First-principles data

CuFePb [P4/nmm, tetragonal], with the lattice vectors of CuFeSb by rVV10 → electronic density of states near the Fermi level (within about 0.2 eV) 0.702 states/eV per atom, electron spin polarization in an energy window around E$_{F}$ -34.51 %, max. atomic spin moment m$_{s}$ 2.304 Bohr magnetons, magnetocrystalline anisotropy energy (MAE, easy axis positive) 0.083 meV atom⁻¹, volumetric magnetocrystalline anisotropy K$_{mc}$ (positive for easy axis, negative for easy plane) 0.806 MJ/m³, m$_{L}$ (most magnetic element) 0.054 Bohr magnetons
DyRbSe$_{2}$ [R-3m, rhombohedral] by PBEsol → magnetization M 1.2 μB per atom
AsSeBr [P6$_{3}$mc, hexagonal] by PET-OMAD-S+D3(BJ) (machine-learned potential) → isotropic shear modulus μ (Hill approximation) 20.66 GPa, Hill-averaged Young's modulus 52.48 GPa, single-crystal elastic constant C11 77.03 GPa, single-crystal elastic constant C12 30.27 GPa, single-crystal elastic constant C13 20.22 GPa, single-crystal elastic constant C33 54.56 GPa
Ba2SrSn3O9 [C2/m], on the lattice of Ba2SrTi3O9 by PBE0 → calculated minimum direct energy gap 5.227 eV
TaRhCo$_{4}$ [F-43m, cubic] by MACE-MPA-0 (machine-learned potential) → mean atomic volume 12 Å³ per atom
SrAg$_{4}$ [I4/mmm, tetragonal], +1.6% biaxial strain parallel to (100) by AM05 → electronic density of states near the Fermi level (within about 0.2 eV) 0.366 states/eV per atom, energy relative to the unstrained structure 0.720 meV atom⁻¹, half-trace of the in-plane stress tensor (compression negative) 0.286 GPa
Sr4Al5Sn [Amm2], on the lattice of Sr4Al5Ga by HSE06 → calculated energy gap 0.0 eV
La$_{2}$Te$_{2}$HF [P-6m2, hexagonal] by BLYP (remark: without LO-TO splitting) → highest Γ-point phonon frequency 699 cm-1
C4H8N3O4P [P1], at 3 GPa by HSE06+D3 → unit-cell edge length a 4.472 angstrom, lattice parameter b 6.029 angstrom, length of lattice vector c 6.353 angstrom, density 1.931 g/cm³, mean nearest-neighbour (NN) spacing 1.152 angstrom, shortest P nearest-neighbour distance 1.385 angstrom [lab value: C4H8N3O4P (P1): a = 4.562, b = 6.474, c = 6.593 Å (single crystal, 293 K, single-crystal X-ray diffraction, on the paper's own axes)]
NiGaSi$_{2}$O$_{6}$ [R3, rhombohedral], R3-ordered, unlike-pair fraction 23% by MACE-MPA-0 (machine-learned potential) (remark: doubtful: a label or description may not fit the structure that was computed) → energy per atom referenced to the R3-ordered phase with 100% unlike pairs -60.85 meV atom⁻¹
2H-tin disulfide [P-3m1, trigonal], under +2.4% shear between [1-100] and [11-20] by rev-vdW-DF2 → electron effective mass 0.39 m_0
Hf$_{3}$VTe$_{8}$ [R-3m, rhombohedral] by PET-OMat-S (machine-learned potential) (remark: doubtful: it includes the strain energy of another functional's geometry) → enthalpy of formation -0.7 eV/atom
Ni3Se4 [Fd-3m], +1% biaxial strain in the (001) plane by r²SCAN → density 6.619 g/cm³, mean nearest-neighbour (NN) spacing 2.329 angstrom, shortest Se nearest-neighbour distance 2.302 angstrom, maximum first-shell Se–neighbour separation r$_{max}$ 2.414 angstrom, ε$_{⊥}$ (normal to the (001) plane) -0.996 % [lab value: unstrained Ni3Se4 (trüstedite, Fd-3m): density 6.62 g/cm³ (calculated from X-ray cell)]
Pd₂CeCaAs₂ [Pmma, orthorhombic], -2.4% uniaxial strain along [001] by PBEsol → magnetization M 0.0 μB per atom
Sc2Pd3Ag [P4mm] by PBEsol → mean atomic volume 17 Å³ per atom
S [Pnnm], +1.5% biaxial strain in the (001) plane by HSE06+D3(BJ) → calculated minimum direct energy gap 3.451 eV
BaIrSiO$_{6}$ [P312, trigonal], with the lattice vectors of BaIrGeO$_{6}$ by PBEsol → magnetization M 0.1 μB per atom
CuMnO$_{2}$ [P-1, triclinic], -1% biaxial strain parallel to (001) by PBEsol → max. atomic spin moment m$_{s}$ 3.454 Bohr magnetons, energy relative to the unstrained structure 1.495 meV atom⁻¹, half-trace of the in-plane stress tensor (compression negative) -1.865 GPa [lab value: unstrained CuMnO2 (triclinic, magnetically ordered, P-1): ordered moment 3.05 μB (powder, for Mn, earlier neutron diffraction)]
V4Nb2MoWTe16 [Amm2] by r2SCAN+rVV10 → enthalpy of formation -0.4 eV/atom
HfZr$_{2}$Pt$_{4}$Ge$_{4}$ [Immm, orthorhombic] by HISS → calculated energy gap 0.0 eV
Pt$_{5}$Ni$_{4}$Au [P4/mmm, tetragonal] by r2SCAN+rVV10 → electronic density of states near the Fermi level (within about 0.2 eV) 0.860 states/eV per atom, electron spin polarization in an energy window around E$_{F}$ -56.24 %, max. atomic spin moment m$_{s}$ 0.970 Bohr magnetons
MnFe$_{4}$Al$_{3}$ [P4/mmm, tetragonal], +1% [001] uniaxial strain by HSE06 → mean atomic volume 14 Å³ per atom
MgCoIr2B [P4/mmm] by HSE06 → calculated energy gap 0.0 eV
V2Cu3Ni3 [Pmmm] by PET-OMat-S (machine-learned potential) → isotropic shear modulus μ (Hill approximation) 43.23 GPa, Hill-averaged Young's modulus 118.9 GPa, Hill-averaged Poisson ratio 0.376, polycrystalline longitudinal sound velocity 5.184 km/s, transverse elastic wave velocity in the polycrystal 2.315 km/s, elastic-constant Debye temperature T$_{D}$ 339.1 K
Zr$_{2}$GaB [R-3m, rhombohedral], +1% biaxial strain parallel to (11-20) by SevenNet-l3i5 (machine-learned potential) → mean atomic volume 18 Å³ per atom
2H-tantalum diselenide [P6$_{3}$/mmc, hexagonal] by HSE06+D3(BJ) → calculated energy gap 0.0 eV [lab value: band gap 0 eV (a metal, no gap)]
CaNiCl$_{6}$ [R-3, rhombohedral] by r2SCAN+rVV10 (remark: doubtful: it includes the strain energy of another functional's geometry) → enthalpy of formation -1.3 eV/atom
NiAgAs [F-43m] by optB88-vdW → mean atomic volume 17 Å³ per atom
Ti$_{4}$PtNiAl$_{6}$ [Imm2, orthorhombic], +0.5% biaxial strain parallel to (001) by EAM (force field) → mean atomic volume 16 Å³ per atom
BaCa2ZnSi2O8 [P-3m1] by SevenNet-0 (machine-learned potential) (remark: without LO-TO splitting) → highest Γ-point phonon frequency 979 cm-1
TiP$_{2}$O$_{6}$F$_{2}$ [P-3, trigonal], pressure: 0.5 GPa by HSE06+D3 → calculated energy gap 4.6 eV
MoZrSe$_{3}$Te [Pm, monoclinic] by rev-vdW-DF2 → electronic density of states near the Fermi level (within about 0.2 eV) 0.652 states/eV per atom